DFT results

HSE06 run on perovskite SrTaO2N finished: calculated least direct gap = 2.05 eV, calculated band gap with spin-orbit coupling = 1.93 eV [experiment: band gap 2.1 eV (tetragonal perovskite, powder, diffuse reflectance), optical gap 2.1 eV (powder, diffuse reflectance onset)]
r2SCAN+rVV10 run on cubic CdS (100) deposited on hexagonal MoTe2 (0001) finished: work of separation = 0.328 J/m², shortest distance across = 3.12 Å, interface dipole = 0.454 eV
r2SCAN+rVV10 run on hexagonal MoS2 (0001) deposited on Li2O (111) finished: work of separation = 0.423 J/m², shortest distance across = 2.62 Å, interface dipole = 0.766 eV
r²SCAN run on V3CrB2 in Amm2 finished: formation energy = -0.58 eV/atom
r2SCAN+rVV10 run on ScSi (010) deposited on CuAl2 (110) finished: work of separation = 2.39 J/m², shortest distance across = 2.37 Å, contact potential = -1.65 eV
r2SCAN+rVV10 with HSE06 band edges run on CuCrO2 (1-102) with an AuBr (001) overlayer finished: valence offset (film less substrate) = -0.253 eV, conduction offset (film less substrate) = -1.01 eV
r²SCAN run on TiTaVC2 in R3m finished: density = 8.78 g/cm³, energy above competing phases = 29 meV/atom, cohesive energy = 7.28 eV/atom, states at Fermi level = 0.26 per eV per atom
r²SCAN run on Ti3Mo5C3 in P4/mmm finished: calculated band gap = 0.00 eV
HSE06 with r2SCAN's spin-orbit shift run on monolayer InSe stacked on monolayer CdPSe3 finished: calculated lower sheet's gap = 2.37 eV, calculated upper sheet's gap = 2.39 eV
r2SCAN+rVV10 run on Re (0001) bonded to CaTiO3 (100) (orthorhombic perovskite type) (remark: this method failed a lab check: a work of adhesion's change between two substrates) finished: work of separation = 1.52 J/m², work of adhesion (at most twice the metal's surface energy) = 1.52 J/m², contact angle = 122 degrees
r2SCAN+rVV10 run on P63/mmc La(0001) on P63mc ZnO(0001)B, fit 2 (remark: this method failed a lab check: work of separation) finished: work of separation = 3.48 J/m²
r2SCAN+rVV10 run on NaCl (110) deposited on Ca3BiN (110) finished: work of separation = 0.734 J/m², shortest distance across = 2.41 Å, interface dipole = 1.31 eV
r2SCAN+rVV10 with HSE06 band edges run on Fm-3m Pb(110) on P42/mnm GeO2(110) (remark: this method failed a lab check: a barrier's change between two metals on one substrate) finished: electron barrier = 0.483 eV, hole barrier = 3.27 eV
r2SCAN+rVV10 run on In2ClF in Pmc2_1 finished: formation energy = -1.39 eV/atom
r2SCAN+rVV10 run on Os (0001) bonded to TiN (110) (rock salt type) finished: work of separation = 4.16 J/m², work of adhesion (at most twice the metal's surface energy) = 4.16 J/m², contact angle = 81.8 degrees, spacing = 2.11 Å
r2SCAN+rVV10 run on TaS3 (10-1) deposited on V3B4 (001) finished: work of separation = 2.32 J/m², shortest distance across = 1.99 Å, contact potential = 0.850 eV